- ZrSe3 (P21/m): rev-vdW-DF2 magnetic moment 0.0 μB/atom
- NaCa<sub>2</sub>Cl<sub>5</sub> (Cmcm): DFT (r2SCAN) formation energy -2.5 eV/atom
- Mg<sub>2</sub>SnSiN<sub>4</sub> (I-42m): DFT (r2SCAN) bulk modulus 164 GPa
- RbLiMgS<sub>2</sub> (I-4m2): hybrid DFT (HSE06) calculated band gap 4.2 eV
- (0 0 1) KLiTe surface (P4/nmm): DFT (r2SCAN) surface energy 0.2 J/m2
- β-TeO<sub>3</sub>: hybrid DFT (HSE06) calculated band gap 2.9 eV [observed: band gap 3.25 eV (VF3-type rhombohedral (phase I, beta-TeO3), powder)]
- V3Se2 (I4/mmm): r2SCAN+rVV10 formation energy -0.6 eV/atom
- Sc<sub>2</sub>Se<sub>2</sub>S (Fddd): hybrid DFT (HSE06) calculated band gap 1.5 eV
- Sc2Cr3Si4 (P41212): DFT (r2SCAN) formation energy -0.5 eV/atom
- Ca<sub>2</sub>Si<sub>5</sub>N<sub>8</sub> (Cc): hybrid DFT (HSE06) calculated band gap 4.7 eV [observed: optical gap 4.44 eV (monoclinic)]
- CaCu<sub>2</sub>O<sub>4</sub> (I4<sub>1</sub>/a): DFT (r2SCAN) mean voltage with Li down to 1.5 V 2.29 V, capacity for Li down to 1.5 V 696 mAh/g, change of volume with Li down to 1.5 V 60 %, share of the capacity that fully reducing Cu could supply 100 %
- AlTiNbO6 (P42nm): DFT (r2SCAN) magnetic moment 0.0 μB/atom
- Ba<sub>2</sub>Te<sub>3</sub> (P-1): r2SCAN+rVV10 formation energy -1.6 eV/atom
- tetragonal PtS: DFT (r2SCAN) density 10.10 g/cm³, energy above competing phases -124 meV/atom, cohesive energy 4.86 eV/atom [observed: density 10.06 g/cm³, cohesive energy 921 kJ/mol (heats of formation)]
- BaMg<sub>2</sub>P<sub>2</sub> (P-3m1): derived from diffusion Monte Carlo on cohesion (with LDA's fixed nodes) and from the RPA on formation and cohesion (on r2SCAN's orbitals) shortfall of the RPA's cohesive energy 0.06 eV per atom
- Ti<sub>2</sub>VIn (Fm-3m), j: 0.2, double counting: fixed, bands: pbesol, kelvin: 600: PBEsol+DMFT at 600 K with J = 0.2 eV and a fixed double counting magnetic ions' share of the states at the poorer edge of the gap by DMFT, taken as 0 if there is no gap or a wide band sets it 0.00 %
- Cu<sub>3</sub>Mo<sub>2</sub>O<sub>9</sub> (Pnma): r2SCAN+U calculated band gap 2.1 eV
- monoclinic Y2O3 (C2/m): G0W0@r2SCAN calculated excess of the least direct gap over the band gap by G0W0, before the exciton 0.22 eV
- Ta2BC (Cmcm), (010) surface: DFT (r2SCAN) work function 4.4 eV
- Cu3TaTe4 (P-43m): DFT (r2SCAN) bulk modulus 34 GPa
- CsSi2O4(OH) (C2/m): DFT (r2SCAN) magnetic moment 0.0 μB/atom
- Fe<sub>2</sub>Co<sub>2</sub>Al<sub>7</sub> (R-3m), u: 5.6, double counting: fixed, bands: pbesol, kelvin: 600: PBEsol+DMFT at 600 K with U = 5.6 eV and a fixed double counting magnetic ions' share of the states at the poorer edge of the gap by DMFT, taken as 0 if there is no gap or a wide band sets it 0.00 %
- CuAlSeS (I2<sub>1</sub>2<sub>1</sub>2<sub>1</sub>): the RPA on formation and cohesion (on r2SCAN's orbitals) formation energy by the RPA -0.94 eV per atom, cohesive energy by the RPA 3.83 eV per atom
- RhPS (P213): r2SCAN+rVV10 magnetic moment 0.0 μB/atom